PET-OMAD-S (machine-learned potential) run on In3BN2P2 in P-4m2, -0.75% biaxial strain in the (001) plane finished: energy relative to the unstrained cell = 0.936 meV/atom, mean in-plane stress, positive in tension = -1.190 GPa
GGA-PBEsol run on ScSbS2 in C2/c finished: density of states within about 0.2 eV of the Fermi level = 0.163 states/eV per atom
r²SCAN+rVV10 run on Pb2S3 in C2/m finished: lowest optical phonon at the zone centre (negative if imaginary) = 32.41 cm⁻¹
HSE06 hybrid DFT run on ordered HgS0.75Te0.125Se0.125 in Pm finished: volume = 27.4 Å³ per atom
r²SCAN+D3(BJ)+SOC run on Sn3Se4Te2 in P-3m1, +0.8% uniaxial deformation along [11-20] finished: calculated band gap = 0.00 eV
r2SCAN meta-GGA run on wurtzite ZnTe in P63mc, +5.4% shear strain between [1-100] and [11-20] finished: calculated smallest direct gap = 1.683 eV [measured: ZnTe (P63mc): band gap 2.3 eV (nanostructure, micro-photoluminescence of single nanowires at room temperature)]
GGA-PBEsol run on Ti2PdAg in Fm-3m finished: volume = 16.0 Å³ per atom
GGA-PBEsol run on Ni2AgSn in P63/mmc finished: bulk modulus = 142 GPa
GLLB-SC run on ordered Mg0.2Zn0.8Se in I-4 finished: calculated band gap = 2.78 eV
HSE06 hybrid DFT run on Fe2GaGe in Fm-3m finished: volume = 11.3 Å³ per atom
HSE06 hybrid DFT run on ordered In0.75Ga0.25N in Pm finished: calculated band gap = 1.06 eV
r2SCAN meta-GGA run on Au2CdGeS3Se in Cm finished: calculated smallest direct gap = 0.835 eV
GGA-PBEsol run on ordered Hg0.4Zn0.6S0.4Te0.6 in R3m, applied [1-100]–[11-20] shear of +1.5% finished: lowest optical phonon at the zone centre (negative if imaginary) = 17.30 cm⁻¹
GGA-PBEsol run on fluorite-type SrCl2 in Fm-3m finished: volume = 27.5 Å³ per atom [measured: volume 28.23 Å³/atom (diffraction)]
DFT-LDA run on Hg3Cu in Pm-3m finished: calculated band gap = 0.00 eV
r²SCAN+D4 run on RbSrTlCl6 in P312, on the lattice of CsSrTlCl6 (remark: without LO-TO splitting) finished: top optical phonon = 235 cm⁻¹
HSE06 hybrid DFT run on MgInBr2Cl in P4/mmm, +3% uniaxial strain along [110] finished: calculated band gap = 3.54 eV
HSE06 hybrid DFT run on MnCo4Tl2In in Pmmm (remark: doubtful: the cell isn't fully relaxed) finished: density of states within about 0.2 eV of the Fermi level = 0.277 states/eV per atom, spin polarisation near the Fermi level = -16.48 %, largest spin moment on one atom = 4.292 μB
HSE06 hybrid DFT run on LaLuV2O8 in I-4m2, (001) plane strained biaxially by -0.5% finished: volume = 13.9 Å³ per atom
GGA-PBEsol run on Cu3S2 in R32, in the unit cell of Pd3S2 (remark: doubtful: the average over energy may be far from the value at the Fermi level itself, and can even change the other way) finished: density of states within about 0.2 eV of the Fermi level = 1.064 states/eV per atom
HISS+SOC run on K2PbSTe in P21/m, +1.2% shear strain between [100] and [010] finished: calculated band gap = 1.57 eV
HSE06 hybrid DFT run on InNbO4 in Cmcm finished: calculated smallest direct gap = 5.289 eV
B1WC run on GaCl in Cmcm, +1.6% uniaxial deformation along [001] finished: calculated band gap = 0.87 eV
GFN1-xTB (tight binding) run on WZ InP, +1% uniaxial deformation along [1-100] finished: energy relative to the unstrained cell = 0.600 meV/atom, uniaxial stress, positive in tension = 0.728 GPa
GGA-PBEsol run on D022 TaPd3 in I4/mmm, +3.6% uniaxial deformation along [100] finished: density of states within about 0.2 eV of the Fermi level = 0.372 states/eV per atom, mean Fermi velocity = 5.176 10⁵ m/s, energy relative to the unstrained cell = 10.42 meV/atom, uniaxial stress, positive in tension = 6.242 GPa
r²SCAN+SOC run on Ti2BC in Amm2 finished: density of states within about 0.2 eV of the Fermi level = 0.348 states/eV per atom, mean Fermi velocity = 4.517 10⁵ m/s
HSE12 run on L12 FeCu3 in Pm-3m (remark: not the ground state) finished: calculated band gap = 0.00 eV
MACE-MPA-0 (machine-learned potential) run on Ti3O in R-3c (remark: without LO-TO splitting) finished: top optical phonon = 380 cm⁻¹
HSE06+D3(BJ) run on ordered InSbS1.5Te1.5 in R-3m (remark: doubtful) finished: density of states within about 0.2 eV of the Fermi level = 0.175 states/eV per atom
HSE06 hybrid DFT run on Ta2Sn in P63/mmc (remark: without LO-TO splitting) finished: top optical phonon = 223 cm⁻¹
PBEsol+SOC run on A-type Gd2O3, applied [1-100]–[0001] shear of +3.38% finished: net moment = 2.78 μB per atom
CAM-B3LYP run on ordered SrSe0.25Te0.75 in Cmmm, in the unit cell of Ba4SeTe3 finished: lowest optical phonon at the zone centre (negative if imaginary) = 40.88 cm⁻¹